A neutral vacant Hf site in rock-salt HfN (No. 225) (32-atom supercell) was studied in GGA-PBE, where its electronic density of states near the Fermi level (within about 0.4 eV) equals 0.278 states/eV per atom.

Within vdW-DF-C09, neutral antisite Te on the Mo sublattice in TaMoTe4 (No. 187) (24-atom supercell) (remark: doubtful) is found to have an electronic density of states near the Fermi level (within about 0.4 eV) of 0.681 states/eV per atom.

ZrTaWMoAl12 (No. 25) was studied in LAK, where its electronic density of states near the Fermi level (within about 0.4 eV) equals 0.240 states/eV per atom.

As on the Ge site in CaGaGe (No. 194) (on 1 of 12 sublattice sites) was studied in GGA-PBE, where its electronic density of states near the Fermi level (within about 0.4 eV) equals 0.241 states/eV per atom.

Within r²SCAN, S substituting for N (site 6 of 8) in W2NbCrN4 (P3m1) (12.5% S) is found to have an electronic density of states near the Fermi level (within about 0.4 eV) of 0.510 states/eV per atom.

Within GGA-PBEsol, neutral antisite As on the Pt sublattice in cubic BaPtAs (24-atom supercell) is found to have an electronic density of states near the Fermi level (within about 0.4 eV) of 0.465 states/eV per atom.

Ni was studied in GGA-PBEsol, where its electronic density of states near the Fermi level (within about 0.4 eV) equals 1.524 states/eV per atom, its spin polarization ratio near the Fermi energy equals -65.84 %, its largest local magnetic moment (spin contribution) equals 0.635 μ_B, its polarization-averaged intraband plasma energy equals 7.217 eV and its mean ρ0 × λ over crystal directions equals 3.924 10⁻¹⁶ Ω m². In experiments on it, the ordered moment is 0.6 μB (fcc, for Ni, 0 K, neutron diffraction) and the plasma energy is 4.9 eV. In experiments on Ni (Fm-3m), the product of resistivity and mean free path is 18.3 10⁻¹⁶ Ω m² (film, 295 K, by Fuchs' model, Fuchs-Sondheimer fit of resistivity against thickness).

Within GGA-PBE, HfNbO4 (P-4m2) (remark: doubtful) is found to have an electronic density of states near the Fermi level (within about 0.4 eV) of 0.517 states/eV per atom.

Within GGA-PBEsol, Zr2Ga (No. 140) is found to have an electronic density of states near the Fermi level (within about 0.4 eV) of 0.981 states/eV per atom.

Nb on the Mo site in ordered W0.5Mo0.5Ge0.5Si1.5 (No. 99) (on 1 of 4 sublattice sites) was studied in PBE+rVV10L, where its electronic density of states near the Fermi level (within about 0.4 eV) equals 0.201 states/eV per atom.

Ni8GeSi7 (Cm) was studied in SCAN, where its electronic density of states near the Fermi level (within about 0.4 eV) equals 0.273 states/eV per atom.

TaMoS3Se (No. 156) was studied in r²SCAN+rVV10, where its electronic density of states near the Fermi level (within about 0.4 eV) equals 0.341 states/eV per atom.

Nb on the Ti site in ordered Hf0.5Ti0.5Si2 (No. 22) (on 1 of 6 sublattice sites) was studied in GGA-PBE, where its electronic density of states near the Fermi level (within about 0.4 eV) equals 0.326 states/eV per atom.

A neutral N interstitial in In4Te3 (R-3m) (28-atom cell) was studied in r²SCAN, where its electronic density of states near the Fermi level (within about 0.4 eV) equals 0.381 states/eV per atom.

Within GGA-PBEsol, a neutral vacant O site (site 1 of 3) in WCr3O8 (No. 65) (24-atom supercell) is found to have an electronic density of states near the Fermi level (within about 0.4 eV) of 0.324 states/eV per atom, a spin polarization ratio near the Fermi energy of 57.09 %, a net μ_spin per cell of 17.4 μ_B and a largest local magnetic moment (spin contribution) of 2.797 μ_B.

CrNbSe4 (No. 31) was studied in DFT-LDA, where its electronic density of states near the Fermi level (within about 0.4 eV) equals 0.499 states/eV per atom, its spin polarization ratio near the Fermi energy equals 11.03 % and its largest local magnetic moment (spin contribution) equals 2.218 μ_B.

A neutral vacant As site in LiMnAs (No. 129) (24-atom supercell) was studied in GGA-PBEsol (remark: not the ground state), where its electronic density of states near the Fermi level (within about 0.4 eV) equals 0.639 states/eV per atom, its spin polarization ratio near the Fermi energy equals -27.26 %, its net μ_spin per cell equals 15.72 μ_B and its largest local magnetic moment (spin contribution) equals 2.575 μ_B.

Pt (No. 63) was studied in GGA-PBE, where its electronic density of states near the Fermi level (within about 0.4 eV) equals 1.560 states/eV per atom.

Pb substituting for Bi in Au4SnBi (R3) (1 in 4) was studied in GGA-PBEsol, where its electronic density of states near the Fermi level (within about 0.4 eV) equals 0.336 states/eV per atom.

Within DFT-LDA, Sn on the Bi site in InBi (No. 129) (with 25% tin) is found to have an electronic density of states near the Fermi level (within about 0.4 eV) of 0.435 states/eV per atom.

Within GGA-PBEsol, Ga on the Au site in AgAu2 (No. 71) (with 5.56% gallium) is found to have an electronic density of states near the Fermi level (within about 0.4 eV) of 0.297 states/eV per atom.

Zr on the Ti site in HfTiC (No. 65) (on 1 of 8 sublattice sites) was studied in GGA-PBEsol, where its electronic density of states near the Fermi level (within about 0.4 eV) equals 0.624 states/eV per atom.

Ni6InSnBiSb (No. 25) was studied in GGA-PBEsol, where its electronic density of states near the Fermi level (within about 0.4 eV) equals 0.538 states/eV per atom and its enthalpy of mixing ΔH_mix from the Pmm2 end members Ni6In2BiSb and Ni6Sn2BiSb equals -4.622 meV/atom.

Within GGA-PBE, pyrite-type CuS2 is found to have an electronic density of states near the Fermi level (within about 0.4 eV) of 0.487 states/eV per atom.

Within GGA-PBEsol, W on the Zr site in Zr2CSe (No. 166) (on 1 of 14 sublattice sites) is found to have an electronic density of states near the Fermi level (within about 0.4 eV) of 0.351 states/eV per atom.

Au on the Tl site (next to 8 Sc and 4 V) in Sc3V3Tl2C2 (No. 115) (with 12.5% gold) was studied in GGA-PBE, where its electronic density of states near the Fermi level (within about 0.4 eV) equals 0.621 states/eV per atom, its spin polarization ratio near the Fermi energy equals 7.81 %, its net μ_spin per cell equals 12.31 μ_B and its largest local magnetic moment (spin contribution) equals 1.088 μ_B.

Within DFT-LDA, VMoS2Se2 (No. 156) is found to have an electronic density of states near the Fermi level (within about 0.4 eV) of 0.383 states/eV per atom, a spin polarization ratio near the Fermi energy of -8.64 % and a largest local magnetic moment (spin contribution) of 0.413 μ_B.

Within r²SCAN, Hf6TaWC8 (No. 139) is found to have an electronic density of states near the Fermi level (within about 0.4 eV) of 0.230 states/eV per atom and an enthalpy of mixing ΔH_mix from the P4/mmm end members Hf3TaC4 and Hf3WC4 of -3.495 meV/atom.

Within GGA-PBEsol, AlInCO (No. 156) is found to have an electronic density of states near the Fermi level (within about 0.4 eV) of 0.162 states/eV per atom.

Within GGA-PBE, alpha′-CoFe (remark: doubtful: the average over energy may be far from the value at the Fermi level itself, and can even change the other way) is found to have an electronic density of states near the Fermi level (within about 0.4 eV) of 0.666 states/eV per atom and a spin polarization ratio near the Fermi energy of -53.88 %.

Within GGA-PBEsol, Ge on the Al site (site 5 of 6) in Ti2NbMoAl12 (No. 47) (on 1 of 24 sublattice sites) is found to have an electronic density of states near the Fermi level (within about 0.4 eV) of 0.301 states/eV per atom.

Within SCAN, ReMoSbS2 (No. 6) is found to have an electronic density of states near the Fermi level (within about 0.4 eV) of 0.323 states/eV per atom.